1. Al/Ta co-substituted rutile TiO$_2$ (1 Al and 1 Ta per 8 f.u., each replacing one Ti), most stable candidate in the search, (101) layer of P1 symmetry locked in plane to the MoO$_2$ lattice, rutile prototype axes: PBEsol on r²SCAN+rVV10 geometries (remark: this method missed its lab check; for one orientation of the dopants) a-axis high-frequency permittivity ε$_∞$ 5.76, ε^∞_bb 5.97, c-axis electronic dielectric constant 7.30
2. adsorbed NH + adsorbed O → adsorbed OH + adsorbed N over Ni(111): RPBE//rev-vdW-DF2 activation barrier with respect to the separately adsorbed reactants 1.61 eV
3. F at the Σ13 (431)[$\bar{1}$11] STGB in bcc Mo, solute concentration at the boundary of 1 atom/1.01 nm²: r2SCAN meta-GGA (remark: only its sign was checked against measurements) Rice-Wang strengthening energy per solute atom (positive = strengthening, negative = embrittling), solute in its most stable site on either fracture surface -3.56 eV, solute-induced change in work of separation, with the solute at its most stable site on either fracture surface -0.56 J/m2
4. orthorhombic platinum silicide (space group Pnma): optB88-vdW//rev-vdW-DF2 formation enthalpy -0.58 eV/atom; vs measured: formation enthalpy -120 kJ/mol (298.15 K)
5. bare NiAl(110), F atom (in CF2; bonded to C; one of 2 alike) of reacted CF3 (split into CF2 (on Ni) and F (on Al)), coverage 1.08 per nm²: r²SCAN ΔSCF on r²SCAN+rVV10 geometries (remark: its lab check passed, but had no case like this; other products may be lower) F 1s core-level binding energy relative to E$_F$ (calibrated against one experimental peak) 686.89 eV
6. subsurface interstitial O under the Al-terminated Al3Ti(110) surface, the most weakly bound atom of an adsorbed layer of 5.7 O atoms/nm² (4 per cell), with the others left on the surface, most stable site 2.15 to 4.3 Å deep: rev-vdW-DF2 greatest distance moved by a host atom under the combined influence of the cell's O atoms 0.46 Å, O-induced host strain energy (supercell total for all O atoms) 1.25 eV
7. H-covered, 2×2-reconstructed InP(001) surface, neutral Sb atom on P's site, each dimer carrying one hydrogen atom, supercell area 1.39 nm²: r²SCAN+rVV10 (remark: this method missed its lab check) segregation energy from the ninth atomic layer to the top atomic layer (a covered site) (negative if favourable) -0.03 eV, segregation energy from the ninth atomic layer to the top atomic layer (a threefold site next to one anion) (negative if favourable) -0.73 eV, segregation energy from the ninth atomic layer to the third atomic layer (negative if favourable) -0.51 eV, segregation energy from the ninth atomic layer to the fifth atomic layer (negative if favourable) -0.04 eV, segregation energy from the ninth atomic layer to the seventh atomic layer (negative if favourable) -0.10 eV
8. methylated amorphous SiO2 (a model of SiOCH), with 2.8 Si-CH3 and 1.4 OH per nm², reaction OH* + BuNH2 → C4H10N* + H2O (BuNH2 = butylamine), 1.45 nm² cell: r²SCAN+rVV10 (remark: one patch of a glass that a learned potential made; the slab may have a lower form) Bader partial charge on the reacting Si atom in the transition-state structure 3.32 e, Bader partial charge on the reacting O atom in the transition-state structure -1.29 e, Bader partial charge on the reacting N atom in the transition-state structure -1.45 e, Bader partial charge on the reacting H atom in the transition-state structure 0.57 e
9. O-site vacancy in an amorphous InGaZnO$_4$ model cooled at 270 K/ps: HSE06 (relaxed in HSE06) (remark: a learned potential made the glass; not checked against measurements) standard deviation across samples of the long-range diffusion barrier starting from the lowest-energy site, charge +2 0.29 eV
10. splitting of chemisorbed CCN into adsorbed C2 and a nitrogen adatom on Si-terminated CoSi$_2$(111): RPBE//rev-vdW-DF2 (remark: not checked against measurements; the surface itself rearranges) reaction energy with each species adsorbed separately 1.12 eV
11. beta-silicon nitride, H replacing N (H$_\text{N}$), neutral defect at the N site (Wyckoff 2c, threefold axis), with H relaxing away from the lattice site: r2SCAN meta-GGA (remark: rough, as an atom is too loosely held to be harmonic) k$_{stretch}$(H–Si) for the Si closest to H among those adjacent to it or to its initial site 19.6 eV/Å², spring constant for stretching between hydrogen and the 2nd closest silicon atom adjacent to it or to its initial position -0.1 eV/Å², H–Si stretching force constant for the 3rd nearest Si among the neighbors of H and of its initial site 0.6 eV/Å², k$_{stretch}$(H–N) for the N closest to H among those adjacent to it or to its initial site 2.2 eV/Å², H–N bond-stretching force constant k (2nd–3rd closest N among the neighbours of H and of its original site) 1.9 eV/Å²
12. pseudomorphic Hf on bare ZrN(100): RPBE (remark: the same calculation in r2SCAN+rVV10 missed its lab check on wetting) formation energy per atom of monolayer 1 relative to the unstrained bulk metal (negative = wetting) 0.40 eV, ΔE$_f$ (ML 2) per atom vs. unstrained bulk metal -0.19 eV, ΔE$_f$ (ML 3) per atom vs. unstrained bulk metal 0.11 eV, formation energy of the first monolayer per unit area, from the bulk metal and the bare substrate 0.62 J/m2, average energy per atom to desorb the whole first monolayer as free atoms 5.49 eV
13. wurtzite ZnO (space group P63mc), vacancy of O next to a vacancy of O, charge +1, spin 1/2, about C1 symmetry, nucleus: Zn with 3 O at 1.95 to 1.97 Å, 5.58 Å from the atom with the most spin: PBEsol on HSE06 geometries (remark: this charge is never the stable one; the isotropic part lacks core polarization) a$_{iso}$(⁶⁷Zn) 36.8 MHz, ⁶⁷Zn anisotropic hyperfine constant b (A∥ = a + 2b) 1.51 MHz
14. Os (space group P63/mmc), free-standing 0.46 nm diameter [0001] nanowire, 5 atoms per repeat, 300 K, current along the wire: RPBE on rescaled r²SCAN geometries (remark: not checked against measurements; the relaxation wasn't fully converged; functionals differ widely on its moments) ballistic conductance 4.03 G₀, G$_{ballistic}$/A 1.89 ×10¹⁵ S/m², (G$_{bal}$/A)/(G$_{bal}$/A)_bulk 1.34, fraction of bulk conductivity at the same constant scattering time 1.03, ratio of majority-spin to total ballistic conductance 62 %
15. In$_2$O$_3$ (cubic, Ia-3) with 6.25% Y occupancy of the In sublattice (1.9×10²¹ cm⁻³), periodic supercell, dopant charge state q = 0, site next to 6 O, undoped r2SCAN cell parameters, site point group 2, SOC not included: r2SCAN meta-GGA (remark: not checked against measurements; another form is close in energy, and other methods may prefer it) conduction band velocity renormalization v/v$_{undoped}$ at the nominal Fermi level for one electron per dopant (corrected for Brillouin-zone folding) 0.99, fraction of spectral weight remaining in the unfolded conduction band at the one-electron-per-dopant filling level 95 %, yttrium admixture in the conduction band at the level reached if each dopant gave one electron 1.3 %, projection of the pristine host conduction band onto the atom the dopant replaces, at the Fermi energy assuming one electron per dopant 3.4 %
16. F adsorbed on clean cubic TaN(100), coverage 5.2 nm⁻², A = 0.77 nm² per surface cell: r²SCAN+rVV10 (remark: from a provisional projection; r2SCAN+rVV10's magnetism here may be an artefact; the starting surface has a lower form) initial mean ICOHP of intact Ta–N backbonds, surface Ta later bonded to 1 added F -4.08 eV, mean ICOHP of the intact Ta–N back bonds after modification, for surface Ta bonded to 1 added F -3.89 eV